hybrid DFT (HSE06) predicts that LaAgTiO4 (P4/nmm) has a theoretical E_g^dir of 3.13 eV, a mass per unit volume of 6.37 g/cm³ and an energy relative to the most stable decomposition products of 78 meV/atom.
hybrid DFT (HSE06) predicts that RbAuI2 (Pa-3, No. 205) has a theoretical E_g^dir of 4.34 eV.
DFT (r2SCAN) gives NaCuMnSe2 (P3m1, No. 156) a theoretical E_g^dir of 1.07 eV.
hybrid DFT (HSE06) gives LiNi2FeO4 (P2/c) a theoretical E_g^dir of 3.34 eV and a mass per unit volume of 5.64 g/cm³.
DFT (LDA) predicts that SrI2 (C2/m, No. 12) has a theoretical E_g^dir of 3.79 eV.
hybrid DFT (HSE06) gives Li4NBr (R-3m, No. 166) a theoretical E_g^dir of 2.98 eV.
hybrid DFT (HSE06) gives Li6NBrCl2 (C2/m) a theoretical E_g^dir of 3.70 eV, a mass per unit volume of 1.99 g/cm³ and an energy relative to the most stable decomposition products of 28 meV/atom.
PBE+U predicts that Fe2O(PO4) (C2/c, No. 15) has a theoretical E_g^dir of 0.81 eV.
hybrid DFT (HSE06) predicts that Li2CeSe2S (Cmmm, No. 65) has a theoretical E_g^dir of 1.70 eV.
hybrid DFT (HSE06) gives RaBaPo2 (Amm2, No. 38) a theoretical E_g^dir of 1.92 eV.
DFT (r2SCAN) gives chalcopyrite ZnSiP2 (I-42d, No. 122) a theoretical E_g^dir of 1.55 eV. Experimentally, ZnSiP2 (I-42d) has a smallest direct gap of 3.03 eV (80 K, thermoreflection).
hybrid DFT (HSE06) gives β-SnSe a theoretical E_g^dir of 0.71 eV. When SnSe (orthorhombic (GeS-type, Pnma)) is measured, the smallest direct gap is 1.07 eV (single crystal, 20 K, photoreflectance).
r2SCAN+U gives perovskite PrCoO3 (Pnma) (remark: 4f levels left out) a theoretical E_g^dir of 1.74 eV.
hybrid DFT (HSE06) gives Cs3AgO (P63/mmc) a theoretical E_g^dir of 2.24 eV.
hybrid DFT (HSE06) gives MgCuP (Pnma, No. 62) a theoretical E_g^dir of 1.45 eV.
hybrid DFT (HSE06) gives ReP3 (Pnma, No. 62) a theoretical E_g^dir of 0.55 eV.
hybrid DFT (HSE06) gives TlH5P2O8 (C2/c, No. 15) a theoretical E_g^dir of 6.76 eV and a theoretical E_g^SOC of 6.39 eV.
DFT-PBE gives orthorhombic Cd2SnO4 a theoretical E_g^dir of 0.44 eV.
hybrid DFT (HSE06) predicts that K2NaSbS3 (Cmc21, No. 36) has a theoretical E_g^dir of 3.47 eV.
HSEsol gives KCaBi (F-43m, No. 216) a theoretical E_g^dir of 1.54 eV and a mass per unit volume of 4.00 g/cm³.
hybrid DFT (HSE06) gives Cs2HgPb (Cmcm, No. 63) a theoretical E_g^dir of 0.71 eV.
hybrid DFT (HSE06) predicts that Sr3Sn4O5Se6 (Cm) has a theoretical E_g^dir of 2.42 eV.
hybrid DFT (HSE06) gives LiZrRhSn (F-43m, No. 216) a theoretical E_g^dir of 2.33 eV.
PBE0 gives Rb2LiTlF6 (Fm-3m) a theoretical E_g^dir of 6.33 eV, a mass per unit volume of 5.24 g/cm³ and an energy relative to the most stable decomposition products of 7 meV/atom.
hybrid DFT (HSE06) gives SrLaF5 (P4/mmm, No. 123) a theoretical E_g^dir of 7.80 eV.
hybrid DFT (HSE06) gives CsInTe2 (I4/mcm, No. 140) a theoretical E_g^dir of 2.42 eV.
hybrid DFT (HSE06) gives Ba2Lu2O5 (Pmma, No. 51) a theoretical E_g^dir of 3.60 eV, a mass per unit volume of 7.51 g/cm³ and an energy relative to the most stable decomposition products of 70 meV/atom.
DFT-PBE predicts that CsNa2BO3 (Pmmn) has a theoretical E_g^dir of 1.81 eV.
hybrid DFT (HSE06) gives RuSiP3 (P-1, No. 2) a theoretical E_g^dir of 1.93 eV.
hybrid DFT (HSE06) predicts that K4NiSn4 (P42/n, No. 86) has a theoretical E_g^dir of 0.79 eV.
hybrid DFT (HSE06) predicts that Rb2LiRhBr6 (P-3m1, No. 164) has a theoretical E_g^dir of 2.89 eV.
DFT (r2SCAN) gives Ag3BO3-II a theoretical E_g^dir of 1.57 eV.